Computed values

With r2SCAN+rVV10, we obtain for AlCsGe3O8 (P-1) a volume of 12.9 Å³/atom.

Calculations on YRu (Pm-3m) with r²SCAN yield a volume of 19.5 Å³/atom.

With r²SCAN, we obtain for V3W15P2 (I-4m2) (no spin) a volume of 15.3 Å³/atom.

With r²SCAN, we obtain for Cs2SnGe3O9 (P63/m) a volume of 16.2 Å³/atom. Experiment gives it a volume of 16.06 Å³/atom (diffraction).